DFT results

At the r2SCAN level, cobalt on the aluminum site (Co$_{\mathrm{Al}}$) in monoclinic AlCdAgTe$_3$ in Cm, monoclinic (substitution level 1/6) shows a cell parameter a of 14.92 Å, a unit-cell edge length b of 4.392 Å, a c-axis length of 6.504 Å, an average nearest-neighbor distance at the 4-coordinate dopant site of 2.599 Å and a relative change in volume per atom of -0.849 %.
According to HSE06, tin on the bismuth site (Sn$_{\mathrm{Bi}}$) in double perovskite NiMnBi$_2$O$_6$ in P2$_1$/c, monoclinic (substitution level 1/8) has a cell parameter a of 5.318 Å, a unit-cell edge length b of 5.573 Å, a c-axis length of 9.478 Å, an average nearest-neighbor distance at the 8-coordinate dopant site of 2.331 Å and a relative change in volume per atom of 0.064 %.
At the r2SCAN+D3(BJ) level, trigonal Ti$_2$Hf$_3$Se$_9$Te in P3m1, trigonal shows a cell parameter a of 3.697 Å and a c-axis length of 31.02 Å.
According to PBEsol, CrP in I41md has a cell parameter a of 3.009 Å, a c-axis length of 10.51 Å, a theoretical density of 5.790 g cm⁻³, a ⟨d$_{NN}$⟩ of 2.302 Å and a separation of the closest pair of atoms of 2.302 Å. As measured, CrP (Pnma) has a density of 5.5 g/cm³ (single crystal, 300 K, electrolytic crystals, specific gravity).
At the r2SCAN level, selenium on the phosphorus site (Se$_{\mathrm{P}}$) in filled skutterudite Fe$_4$YP$_{12}$ (Se doping level: 4.17%) shows a cell parameter a of 7.784 Å, an average nearest-neighbor distance at the 4-coordinate dopant site of 2.366 Å and a relative change in volume per atom of 1.039 %.
At the r2SCAN level, monoclinic SnCa$_2$Te$_3$ in C2/m, monoclinic shows a cell parameter a of 7.817 Å, a unit-cell edge length b of 13.62 Å and a c-axis length of 4.520 Å.
According to r2SCAN, TaMo3CN3 in P3m1 has a cell parameter a of 2.883 Å and a c-axis length of 11.48 Å.
According to r2SCAN, As substituting for Te (site 4 of 4) in Cd5STe4 in Cm (1 in 12) has a cell parameter a of 14.98 Å, a unit-cell edge length b of 4.500 Å, a c-axis length of 11.08 Å, an average nearest-neighbor distance at the 4-coordinate dopant site of 2.595 Å and a relative change in volume per atom of -1.583 %.
According to r2SCAN, tin on the aluminum site (Sn$_{\mathrm{Al}}$) (site 2 of 6) in monoclinic Al$_6$PAs$_3$Sb$_2$ in Pm, monoclinic (Sn doping level: 4.17%) has a cell parameter a of 7.128 Å, a unit-cell edge length b of 4.128 Å, a c-axis length of 10.08 Å, an average nearest-neighbor distance at the 4-coordinate dopant site of 2.646 Å and a relative change in volume per atom of 0.857 %.
At the r2SCAN level, Zr substituting for Nb in Hf2NbSb in P4/mmm (1 in 8) shows a cell parameter a of 3.646 Å, a c-axis length of 6.258 Å, an average nearest-neighbor distance at the 10-coordinate dopant site of 3.062 Å and a relative change in volume per atom of 0.782 %.
According to r2SCAN, tellurium on the antimony site (Te$_{\mathrm{Sb}}$) in rhombohedral Al$_7$P$_4$Sb$_3$ in R3, rhombohedral (substitution level 1/12) has a cell parameter a of 10.78 Å, a c-axis length of 9.973 Å, an average nearest-neighbor distance at the 4-coordinate dopant site of 2.724 Å and a relative change in volume per atom of -0.219 %.
At the r2SCAN level, tetragonal Hg$_2$Rh in P4/mmm, tetragonal shows a cell parameter a of 4.585 Å and a c-axis length of 3.033 Å. As measured, Hg2Rh (P4/mmm) has a = 4.551, c = 2.998 Å (diffraction).